Computed values

wurtzite GaP (P6<sub>3</sub>mc), (0001) plane strained biaxially by -1.5%
functional: GW (G0W0@PBE)
theoretical minimum direct energy gap: 2.413 eV
lab value: GaP (P63mc): band gap 2.19 eV (nanostructure, film, 10 K, photoluminescence excitation)

LaH<sub>2</sub>F (P6/mmm), uniaxial strain ε = +1.6% along [11-20]
functional: HSE06@PBE
theoretical minimum direct energy gap: 3.179 eV

CuAsCl<sub>4</sub> (C2/m), in the CuSbCl<sub>4</sub> lattice
functional: PBE+D3(BJ)
remark: doubtful: the gap is so narrow that the bands may be crossed or inverted
theoretical minimum direct energy gap: 0.123 eV

In2YAlN4 (P3m1)
functional: HSE06@PBE
theoretical minimum direct energy gap: 1.596 eV